Task: estimate the MACE-MPA-0 (machine-learned potential) result for MnNbP₂ (P3̄m1, trigonal) (at 3 GPa).
Answer: V/N 14 Å³ per atom

Q: What does vdW-DF give for HfSnS₂Se₂ (Pm, monoclinic) (+2.4% biaxial strain in the (100) plane)?
A: The V/N is 28 Å³ per atom.

Task: estimate the SevenNet-l3i5 (machine-learned potential) result for defect chalcopyrite cadmium indium telluride (I4̄, tetragonal) (+0.8% uniaxial strain along [001]).
Answer: V/N 38 Å³ per atom
In the lab, unstrained CdIn2Te4 (I-4) shows a volume of 34.10 Å³/atom (diffraction).

Task: estimate the rigid-ion Morse (force field) result for GeSi₃O₈ (Cmmm, orthorhombic) (+0.8% biaxial strain in the (001) plane).
Answer: V/N 9 Å³ per atom

Task: estimate the MACE-MPA-0 (machine-learned potential) result for RuNi₃CuAl₅ (P4mm, tetragonal).
Answer: V/N 13 Å³ per atom

Q: What does rigid-ion Morse (force field) give for ScAlO3 (R32)?
A: The V/N is 10 Å³ per atom.
Experimentally, ScAlO3 (Pnma) has a volume of 9.30 Å³/atom (283 K, diffraction).

Task: estimate the PBEsol result for SiO₂ (silicon dioxide) (Cc, monoclinic).
Answer: V/N 15 Å³ per atom
In experiments on SiO2 (Cc), the volume is 14.74 Å³/atom (diffraction).

Q: What does CHGNet 0.3.0 (machine-learned potential) give for PbCdS₂ (P3m1, trigonal) (at 0.5 GPa)?
A: The V/N is 30 Å³ per atom.